{"compound": "rhombohedral Al7P3As4", "space_group": "No. 160", "system": "Al-site Ge (site 2 of 7), 1 out of 21", "method": "r²SCAN+D3(BJ)", "calculated maximum bandgap in the neighbourhood of the Fermi energy [eV]": 1.232, "calculated energy separation between the highest filled and lowest empty states [eV]": 0.000}
{"compound": "orthorhombic V2AuS4", "space_group": "No. 44", "system": "(110) facet, 12.3 Å thick film", "method": "HSE12s", "calculated lowest direct band-gap energy E_dir [eV]": 0.839}
{"compound": "hexagonal KSrSb", "space_group": "No. 194", "system": "K-site Ca, 1 out of 16", "method": "r2SCAN", "remark": "doubtful", "ΔE_sub [eV]": 0.8}
{"compound": "rhombohedral Ga6AlAs7", "space_group": "No. 146", "method": "r2SCAN", "lattice parameter a [Å]": 10.61, "c [Å]": 9.817}
{"compound": "TaAu", "system": "(101)-oriented film, thickness ≈ 12 Å, indexed as {111} in the underlying cubic cell, Zr substituted for the outermost Ta", "method": "PBEsol", "electron work function [eV]": 4.2}
{"compound": "rhombohedral HfZr3O", "space_group": "No. 166", "system": "O-site F, 1 out of 7", "method": "HSE12", "electronic density of states near the Fermi level (within about 0.4 eV) [states/eV per atom]": 0.497}
{"compound": "trigonal B6P2AsSb3", "space_group": "No. 156", "system": "neutral B on the Sb site (site 2 of 3), 48 atoms per supercell", "method": "r2SCAN", "average outward displacement of the defect's nearest neighbors [Å]": -0.361, "maximum atomic displacement in the host lattice [Å]": 0.365}
{"compound": "hexagonal cadmium monoxide (CdO)", "space_group": "No. 194", "system": "(11-20) facet, 9.6 Å thick film", "experimental value": "CdO (Fm-3m): mean surface energy 0.5 J/m² (rough surface enthalpy from heat of dissolution of powder, heat of solution calorimetry)", "method": "HSE06", "surface energy [J m⁻²]": 0.8}
{"compound": "rhombohedral Co2MoSi3", "space_group": "No. 160", "method": "PBEsol", "remark": "doubtful: the gap is so narrow that the bands may be inverted", "conduction-band effective mass [m_e]": 1.41}
{"compound": "delta-Al3Ni2", "system": "(11-20) facet, 4.0 Å thick film", "method": "PBEsol", "surface energy [J m⁻²]": 1.9}
{"compound": "Sr2SnO4", "space_group": "P42/ncm", "system": "V substituting for Sn, 1 in 4", "experimental value": "undoped Sr2SnO4 (Cmce): optical gap 4.6 eV (roughly, at an unstated temperature, by optical absorption)", "method": "TM", "calculated maximum bandgap in the neighbourhood of the Fermi energy [eV]": 1.565, "calculated energy separation between the highest filled and lowest empty states [eV]": 0.698}
{"compound": "FeCo4Ni3", "space_group": "R3m", "system": "(11-20) surface, 3.7 Å film", "method": "PBEsol", "total magnetic moment per atom [μ_B/atom]": 1.5}
{"compound": "rhombohedral Mg4Cu2Zn", "space_group": "No. 166", "method": "r²SCAN+D3(BJ)-ATM", "formation energy from the elements [eV/atom]": 0.0}
{"compound": "monoclinic La2Zn5Sn", "space_group": "No. 11", "system": "La-site Ba (15-fold site), 1 out of 8", "method": "PBEsol", "ΔE_sub [eV]": 1.3}
{"compound": "monoclinic Ti5Co6Cu", "space_group": "No. 12", "system": "neutral Ti vacancy defect (site 1 of 3), 24 atoms per supercell", "method": "LDA", "electronic density of states near the Fermi level (within about 0.4 eV) [states/eV per atom]": 0.720}
{"compound": "tetragonal SrPd2InSi", "space_group": "No. 129", "system": "Sr-site Ca, doped with 25% calcium", "method": "LDA", "electronic density of states near the Fermi level (within about 0.4 eV) [states/eV per atom]": 0.524}
{"compound": "monoclinic NaSnF2Cl", "space_group": "No. 11", "system": "(001) facet, 7.7 Å thick film", "method": "HSE06", "remark": "doubtful: it includes the strain energy of another functional's geometry", "surface energy [J m⁻²]": 0.1}
{"compound": "rhombohedral BaPtGa2", "space_group": "No. 166", "method": "PBEsol", "electronic density of states near the Fermi level (within about 0.4 eV) [states/eV per atom]": 0.677}
{"compound": "CsPrS2", "space_group": "P63/mmc", "method": "PBEsol", "electronic density of states near the Fermi level (within about 0.4 eV) [states/eV per atom]": 1.390, "electron spin polarization in an energy window around EF [%]": 99.94, "largest atomic spin magnetic moment [Bohr magnetons]": 1.982}
{"compound": "rhombohedral PtPdNi2", "space_group": "No. 166", "system": "(11-20) facet, 8.0 Å thick film", "method": "WC", "electron work function [eV]": 4.7}
{"compound": "orthorhombic ScZnSn", "space_group": "No. 62", "system": "(010) facet, 8.6 Å thick film", "method": "r2SCAN", "mean nearest-neighbour distance [Å]": 2.787, "slab thickness between the outermost nuclei [Å]": 7.124, "shortest nearest-neighbor distance [Å]": 2.613}
{"compound": "monoclinic FeIr5", "space_group": "No. 8", "method": "MACE-MPA-0 (machine-learned potential)", "remark": "without LO-TO splitting", "highest phonon wavenumber at q = 0 (without LO–TO splitting) [cm^-1]": 206}
{"compound": "MgSc2Mn", "space_group": "P4/mmm", "method": "PBEsol", "electronic density of states near the Fermi level (within about 0.2 eV) [states/eV per atom]": 1.004, "average vF [10⁵ m/s]": 2.313, "electron spin polarization in an energy window around EF [%]": -53.64, "VRH shear modulus G [GPa]": 33.91, "aggregate Young's modulus Y (VRH) [GPa]": 86.84, "c11 [GPa]": 126.4}
{"compound": "orthorhombic Hf2Zr2Al3", "space_group": "No. 65", "method": "LDA", "electronic density of states near the Fermi level (within about 0.4 eV) [states/eV per atom]": 0.583}